Computed values

crystal, space group, system, functional, remark, mean atomic volume [Å^3/atom], experiment
BeAu2SiTe4, I-4, -, LAK, -, 28.8, -
rock-salt ZrN, Fm-3m, -, DFT (PBEsol), -, 11.8, volume 11.99 Å³/atom (diffraction)
SrLaAg2P2, P-3m1, -, DFT (PBEsol), -, 22.1, -
MgFePt2, P4/mmm, (001) in-plane biaxial strain of +1%, EAM (force field), doubtful: it relaxed to a cell whose proportions differ from the given one's by over 8%, 15.2, -